First-principles data

Crystal; Space group; observed; Functional; Remark; Result
Ca5Pt2In; I4/mcm; -; DFT-r2SCAN; -; "elastic shear modulus 21.6 GPa; Young's modulus 55.2 GPa; Poisson's coefficient ν 0.28; mass per unit volume 5.28 g cm⁻³; K 41.7 GPa; universal elastic anisotropy index 0.57"
In3 Pt12 Sb1; P4/mmm, #123; -; DFT-r2SCAN; -; "CIE L* 83; a* 1; CIELAB b* 2; CIELAB chroma C* 2"
Ca1 La2 Sc1; P4/mmm, #123; -; DFT-r2SCAN; -; "saturation magnetization 0.045 T; spin polarisation P(EF) 30 %"
Ni2 O6 Sb1 Sc1; R3, #146; Curie-Weiss temperature = -120 K (from the magnetic susceptibility, on a powder); r2SCAN+U; -; "Curie temp. 42 K; MFA critical temperature Tc 60 K; Curie-Weiss temperature θCW -63 K; spin wave (SW) bandwidth WSW 16 meV"
Mg3 Pd1 Pt2 Y3; P-62m, #189; -; DFT-r2SCAN; -; "unscreened Drude plasma energy 3.45 eV; minimum principal-axis bare plasma energy ħω_p,min 2.90 eV; lowest plasmon excitation energy 12.02 eV; −ε1/ε2 at 633 nm 0.29; solar-weighted absorptance of an optically thick sample 37 %; VLT (10 nm film) 29 %"
US2I2; C2/m; -; r2SCAN+rVV10 shifted to the HSE06 gap; -; "n at 589 nm along the indicatrix axis 42° from the crystallographic c axis 2.16; index of refraction for b-polarized light (589 nm) 2.32; refractive index n at 21° from [100] (λ = 589 nm) 2.34"
Mn1 Ni2 Pd6; C2/m, #12; -; DFT-r2SCAN; -; density of states at the Fermi level 0.55 per eV per atom
In1 Ni2 Ta1; P4/mmm, #123; -; DFT-r2SCAN; -; "mean Ni Bader volume 14.1 Å3; mean Ta Bader volume 13.6 Å3; mean In Bader volume 18.1 Å3"
Sc3Cu; Pnma; -; DFT-r2SCAN; -; "Im ε_inter at ħω = 3 eV 11; Im ε_inter at ħω = 5 eV 4.8"
Ba1 Sb2 Zr1; R-3m, #166; -; r2SCAN+rVV10; -; "reflectance dip wavelength 560 nm; reflectivity at the dip 31 %"
Ra(IO3)2; C2/c; Ra(IO3)2 (phase not stated): formation enthalpy = -245.4 kcal/mol (single crystal, 298 K); DFT-r2SCAN; -; enthalpy of formation -1.11 eV atom⁻¹
Mo1 Ni1; P2_1/m, #11; -; DFT-r2SCAN; -; "unscreened Drude plasma energy 5.59 eV; minimum principal-axis bare plasma energy ħω_p,min 4.07 eV; lowest plasmon excitation energy 15.49 eV; solar-weighted absorptance of an optically thick sample 35 %; VLT (10 nm film) 12 %; width of the hyperbolic region 0.00 eV"
Tm(NO3)3 (thulium nitrate); P2_1/c, #14; -; DFT-HSE06; 4f levels left out; theoretical VBM–CBM gap 5.35 eV
Ga3 Sn1 Zn1; P2_1/m, #11; -; DFT-r2SCAN; -; "principal EFG component Vzz at the Zn site 3.90 ×10²¹ V/m²; EFG asymmetry (Zn) 0.57; Zn quadrupolar coupling magnitude 11.5 MHz; highest-frequency Zn NQR line 3.27 MHz; principal EFG component Vzz at the Sn site -7.62 ×10²¹ V/m²; EFG asymmetry (Sn) 0.59"
BaAu2Ge2; I4/mmm; -; DFT-r2SCAN; -; Fermi-level DOS including spin-orbit effects 0.36 per eV per atom
ordered Cs1.5K0.5PoO3; P-3m1, #164; -; r2SCAN+rVV10; -; "number of 2p electrons per oxygen atom in filled states 5.1; occupied O 2p band center relative to the valence band maximum -1.05 eV"